Q: What does r2SCAN+rVV10 give for Sn₅O₆ (space group P2₁/c, #14)?
A: The atomic volume is 17.2 Å³/atom.

Q: What does r2SCAN meta-GGA give for ZnAl₁₀O₁₆ (space group R3m, #160)?
A: The atomic volume is 9.3 Å³/atom.

As measured, Ba5Nb4O15 (P-3m1) has a volume of 14.28 Å³/atom (298 K, diffraction).
Q: What does HSEsol give for Ba₅Nb₄O₁₅ (space group P-3m1, #164)?
A: The atomic volume is 13.9 Å³/atom.

Task: estimate the r2SCAN+rVV10 result for CuMg₂GaS₄ (space group I-42m, #121).
Answer: atomic volume 20.4 Å³/atom

Task: estimate the r2SCAN meta-GGA result for Nb₆GeC₃ (space group P2₁/m, #11).
Answer: atomic volume 13.9 Å³/atom

Q: What does r2SCAN+rVV10 give for half-Heusler TiPdSn?
A: The atomic volume is 19.4 Å³/atom.

Q: What does r2SCAN+rVV10 give for Tl₂BaTe₂ (space group R-3m, #166)?
A: The atomic volume is 38.2 Å³/atom.

Task: estimate the r2SCAN meta-GGA result for Sr₅Bi₃O (space group I4/mcm, #140).
Answer: atomic volume 33.7 Å³/atom